Calculated properties

| compound | space group | system | theory | remark | result | experimental value |
|---|---|---|---|---|---|---|
| HfTi2BaO6 | P4/mmm, #123 | cell parameters taken from SrTi2HfO6 | LAK | - | density of electronic states g(E) within roughly 0.2 eV on either side of the Fermi level 0.483 states/eV per atom | - |
| β-Sn | I4_1/amd, #141 | - | WC | - | density of electronic states g(E) within roughly 0.2 eV on either side of the Fermi level 0.468 states/eV per atom; mean Fermi velocity ⟨vF⟩ 12.91 10⁵ m/s | - |
| LaAs | P6_3/mmc, #194 | relaxed from the NiAs structure type | PBEsol+SOC | doubtful | density of electronic states g(E) within roughly 0.2 eV on either side of the Fermi level 0.144 states/eV per atom | - |
| TaTi3Si2Ge2 | Pmmm, #47 | - | r2SCAN | - | density of electronic states g(E) within roughly 0.2 eV on either side of the Fermi level 0.531 states/eV per atom | - |
| Pt5RuGe2Si | Pm | -2% biaxial strain in the (100) plane | r2SCAN | - | density of electronic states g(E) within roughly 0.2 eV on either side of the Fermi level 0.537 states/eV per atom | - |
| A15 V3Ga | Pm-3n | - | LDA | - | density of electronic states g(E) within roughly 0.2 eV on either side of the Fermi level 1.894 states/eV per atom | - |
| BAlSb2 | R3m | - | PBEsol | - | density of electronic states g(E) within roughly 0.2 eV on either side of the Fermi level 0.072 states/eV per atom | - |
| NiAs-type MnTe | - | cell parameters taken from CrTe | PBE | - | density of electronic states g(E) within roughly 0.2 eV on either side of the Fermi level 0.684 states/eV per atom; mean Fermi velocity ⟨vF⟩ 3.755 10⁵ m/s; spin polarisation in the vicinity of the Fermi level -0.07 %; highest spin moment of any atom 3.897 μ_B | unstrained MnTe (hexagonal NiAs type, P63/mmc): ordered moment 4.8 μB (for Mn, neutron diffraction) |
| LaGeSn | I-4m2, #119 | - | PBE | - | density of electronic states g(E) within roughly 0.2 eV on either side of the Fermi level 0.442 states/eV per atom | - |
| Ga3NPAs | P3m1, #156 | - | LDA | - | density of electronic states g(E) within roughly 0.2 eV on either side of the Fermi level 0.083 states/eV per atom | - |
| Zn3SnTe4 | P4/mmm, #123 | external pressure of 2 GPa | r2SCAN | - | density of electronic states g(E) within roughly 0.2 eV on either side of the Fermi level 0.257 states/eV per atom | - |
| TiSnTaSe6 | - | sheet | optB88-vdW | - | density of electronic states g(E) within roughly 0.2 eV on either side of the Fermi level 0.223 states/eV per atom | - |
| Ru2BaP2 | I4/mmm, #139 | - | r2SCAN | - | density of electronic states g(E) within roughly 0.2 eV on either side of the Fermi level 0.323 states/eV per atom | - |
| TaHfSi2 | P21/m | on the lattice of ZrHfSi2 | vdW-DF-cx | - | density of electronic states g(E) within roughly 0.2 eV on either side of the Fermi level 0.462 states/eV per atom | - |
| NbO2 | - | 2D sheet | PBE | - | density of electronic states g(E) within roughly 0.2 eV on either side of the Fermi level 0.969 states/eV per atom | - |
| PbRh6Ge | P-6m2, #187 | (0001) plane strained biaxially by +2.4% | WC | - | density of electronic states g(E) within roughly 0.2 eV on either side of the Fermi level 0.918 states/eV per atom | - |
| PbIrPAs | P3m1 | - | LDA | - | density of electronic states g(E) within roughly 0.2 eV on either side of the Fermi level 0.414 states/eV per atom; mean Fermi velocity ⟨vF⟩ 6.567 10⁵ m/s | - |
| FeB-type TiSi | Pnma, #62 | under uniaxial strain of +1% in the [001] direction | PBEsol | - | density of electronic states g(E) within roughly 0.2 eV on either side of the Fermi level 0.309 states/eV per atom; E_strain 1.264 meV per atom; uniaxial stress (+ tensile, − compressive) 2.843 GPa | - |
| TiTaN2 | P4/mmm, #123 | (001) in-plane biaxial strain of +2.4%, no out-of-plane cell relaxation | r2SCAN | - | density of electronic states g(E) within roughly 0.2 eV on either side of the Fermi level 0.452 states/eV per atom; mean Fermi velocity ⟨vF⟩ 8.253 10⁵ m/s; E_strain 27.74 meV per atom; mean in-plane stress σ∥ (positive = tensile) 17.23 GPa | - |
| In4Sr | I4/mmm, #139 | - | PBEsol | doubtful | density of electronic states g(E) within roughly 0.2 eV on either side of the Fermi level 0.274 states/eV per atom | - |
| Ni2FeGe | P4/mmm, #123 | (001) plane strained biaxially by +2% | r2SCAN | not the ground state | density of electronic states g(E) within roughly 0.2 eV on either side of the Fermi level 0.681 states/eV per atom; mean Fermi velocity ⟨vF⟩ 3.718 10⁵ m/s; spin polarisation in the vicinity of the Fermi level -34.26 %; highest spin moment of any atom 2.870 μ_B | - |
| SnCdSSe | Amm2, #38 | external pressure of 6 GPa | r2SCAN+rVV10 | - | density of electronic states g(E) within roughly 0.2 eV on either side of the Fermi level 0.187 states/eV per atom; mean Fermi velocity ⟨vF⟩ 4.943 10⁵ m/s | - |
| IrCaSrO4 | I4mm, #107 | - | PBE | - | density of electronic states g(E) within roughly 0.2 eV on either side of the Fermi level 0.478 states/eV per atom; highest spin moment of any atom 0.375 μ_B | - |
| TiZrHf2N4 | C2/m, #12 | under +3% shear between [001] and [010] | LDA | - | density of electronic states g(E) within roughly 0.2 eV on either side of the Fermi level 0.362 states/eV per atom | - |